DFT results

Q: What does rVV10 give for BaSn$_{5}$ (P6/mmm, no. 191)?
A: The mean atomic volume is 31.4 Å³ per atom.

Q: What does PBE+D3 give for ThCr2Si2-type BaPd2As2 (I4/mmm)?
A: The mean atomic volume is 20.7 Å³ per atom.

Task: estimate the PBE0 result for AlV$_{4}$S$_{8}$ (F$\bar{4}$3m, no. 216).
Answer: V spin moment 1.67 μ_B

Measurements on C (Fd-3m) find a volume of 5.67 Å³/atom (diffraction).
Task: estimate the MS2 result for C (Fd-3m).
Answer: mean atomic volume 5.6 Å³ per atom

As measured, NdAlO3 (R-3c) has a volume of 10.69 Å³/atom (diffraction).
Task: estimate the HSE06 result for NdAlO$_{3}$ (neodymium aluminum oxide) (R$\bar{3}$c, no. 167).
Answer: mean atomic volume 10.6 Å³ per atom

Q: What does PBE give for orthorhombic perovskite barium zirconium trisulfide?
A: The enthalpy of formation is -1.86 eV atom⁻¹.

Q: What does PBEsol-1/2 give for K2NiF4-type Ba$_{2}$ZrS$_{4}$ (geometry: r2SCAN-rVV10)?
A: The theoretical VBM–CBM gap is 1.53 eV.

Q: What does revPBE+D3 give for Li$_{2}$EuGeS$_{4}$ (I$\bar{4}$2m, no. 121)?
A: The enthalpy of formation is -1.36 eV atom⁻¹.

As measured, Na2S2 (P63/mmc) has a formation enthalpy of -398 kJ/mol, or -1.03 eV/atom (powder, 298.15 K, experimental value quoted from the National Bureau of Standards tables).
Task: estimate the HSE06+D3 result for beta-disodium disulfide (P6$_{3}$/mmc, no. 194).
Answer: enthalpy of formation -1.02 eV atom⁻¹

In experiments on TlGaSe2 (C2/c), a = 10.772, b = 10.771, c = 15.636 Å (monoclinic layered, literature crystal structure, on the paper's own axes).
Q: What does vdW-DF2 give for monoclinic thallium gallium selenide (C2/c, no. 15)?
A: The length of lattice vector a is 11.318 Å, the cell length b is 11.287 Å, the c-axis lattice parameter is 16.355 Å and the unit cell parameter beta is 100.34 °.

Q: What does HSE06 give for rock-salt uranium(II) oxide?
A: The enthalpy of formation is -2.61 eV atom⁻¹.

Task: estimate the PBE0 result for BaIn$_{2}$O$_{4}$ (P2$_{1}$/c, no. 14).
Answer: enthalpy of formation -1.96 eV atom⁻¹

Experiment gives YAlO3 (perovskite, Pnma) a formation enthalpy of -1813.4 kJ/mol (298 K).
Task: estimate the r²SCAN result for hexagonal yttrium monoaluminate.
Answer: enthalpy of formation -3.52 eV atom⁻¹

Measurements on CdCr2Se4 (Fd-3m) find a volume of 22.07 Å³/atom (diffraction).
Q: What does BLYP give for cadmium selenochromite spinel?
A: The mean atomic volume is 24.2 Å³ per atom.

Task: estimate the rev-vdW-DF2 result for cubic MnV$_{2}$O$_{4}$.
Answer: shear modulus of a randomly oriented polycrystal 43.0 GPa, E$_{iso}$ 119 GPa, ν (polycrystalline) 0.384, stiffness matrix element C11 226 GPa, stiffness matrix element C12 144 GPa and stiffness matrix element C13 144 GPa

In experiments on CuB2O4 (I-42d), the refractive index is 1.75 (at 589 nm) and the size of the birefringence is 0.0031 (at 800 nm, 293 K, static birefringence at the 1.55 eV probe energy).
Task: estimate the HSE06 result for copper metaborate CuB2O4 (at the r2SCAN+rVV10 geometry) (remark: on the structure from r²SCAN+rVV10, of the electrons alone, at long wavelengths).
Answer: refractive index 1.77 and linear birefringence 0.0238

Experiment gives Cd4As2I3 (Pa-3) a volume of 30.46 Å³/atom (diffraction).
Task: estimate the LAK result for Cd$_{4}$As$_{2}$I$_{3}$ (Pa$\bar{3}$, no. 205).
Answer: mean atomic volume 33.8 Å³ per atom

In experiments on AgAuTe4 (P2/c), the volume is 27.81 Å³/atom (diffraction).
Q: What does SCAN give for AgAuTe$_{4}$ (P2/c, no. 13)?
A: The mean atomic volume is 28.4 Å³ per atom.

Experiment gives Na2Ti6O13 (C2/m) a band gap of 3.5 eV (powder).
Q: What does DD-RSH-CAM give for Na$_{2}$Ti$_{6}$O$_{13}$ (disodium hexatitanate) (C2/m, no. 12) (at the r²SCAN equilibrium geometry)?
A: The theoretical VBM–CBM gap is 6.04 eV.

Task: estimate the BLYP result for full-Heusler Ru$_{2}$VSi (remark: in its own antiferromagnetic order).
Answer: net spin moment 0.00 μB per atom

As measured, YAl3 (P63/mmc) has a = 6.299, c = 4.584 Å (hexagonal, low-temperature).
Task: estimate the MS2 result for D019 yttrium trialuminide (P6$_{3}$/mmc, no. 194).
Answer: length of lattice vector a 6.284 Å and c-axis lattice parameter 4.545 Å

Experimentally, LuAu2 (I4/mmm) has a = 3.623, c = 8.875 Å (MoSi2 type).
Task: estimate the SCAN result for LuAu$_{2}$ (I4/mmm, no. 139).
Answer: length of lattice vector a 3.623 Å and c-axis lattice parameter 8.814 Å

As measured, Gd3Ga5O12 (Ia-3d) has a bulk modulus of 173.02 GPa (garnet, single crystal, 293 K, Hill average of single-crystal constants, adiabatic, ultrasonic pulse).
Q: What does AM05 give for GGG garnet?
A: The bulk modulus K is 162 GPa.

Task: estimate the r²SCAN result for Ni$_{2}$TiIn (Fm$\bar{3}$m, no. 225).
Answer: mean atomic volume 13.9 Å³ per atom

Q: What does BLYP give for antigorite (Mg$_{48}$Si$_{34}$O$_{85}$(OH)$_{62}$)?
A: The length of lattice vector a is 7.501 Å, the cell length b is 9.388 Å, the c-axis lattice parameter is 44.162 Å and the unit cell parameter beta is 91.24 °.

In experiments on NaF (Fm-3m), the bulk modulus is 46.5 GPa (rocksalt, 293 K).
Q: What does HSEsol give for rock-salt sodium fluoride (Fm$\bar{3}$m, no. 225)?
A: The bulk modulus K is 53 GPa.

Experimentally, AlAs (F-43m) has a formation enthalpy of -27.8 kcal/mol (298 K).
Q: What does AM05 give for zinc-blende aluminium arsenide (F$\bar{4}$3m, no. 216)?
A: The enthalpy of formation is -0.41 eV atom⁻¹.

Experimentally, Rb2SnBr6 (Fm-3m) has a = 10.58 Å (K2PtCl6 type).
Q: What does revPBE+D3 give for vacancy-ordered double perovskite rubidium hexabromostannate(IV) (Fm$\bar{3}$m, no. 225)?
A: The length of lattice vector a is 10.747 Å.

When Ba3Ho2P4S16 (Pbcn) is measured, the volume is 24.58 Å³/atom (293 K, diffraction).
Q: What does HSE06+D3 give for Ba$_{3}$Ho$_{2}$P$_{4}$S$_{16}$ (Pbcn, no. 60)?
A: The mean atomic volume is 23.6 Å³ per atom.

In the lab, TiS3 (P21/m) shows a volume of 18.12 Å³/atom (293 K, diffraction).
Q: What does BLYP give for TiS3 (P21/m) (remark: it relaxed far from the starting structure)?
A: The mean atomic volume is 32.2 Å³ per atom.

Q: What does PBE0 give for Cs$_{2}$HfF$_{6}$ (caesium hexafluorohafnate) (P$\bar{3}$m1, no. 164) (remark: the highest of several in any direction)?
A: The zone-center LO phonon frequency is 527 cm⁻¹.

Experiment gives BaSnS2 (P21/c) a band gap of 2.4 eV (monoclinic).
Q: What does r2SCANh give for BaSnS$_{2}$ (P2$_{1}$/c, no. 14)?
A: The theoretical minimum vertical gap between the valence and conduction bands is 2.53 eV.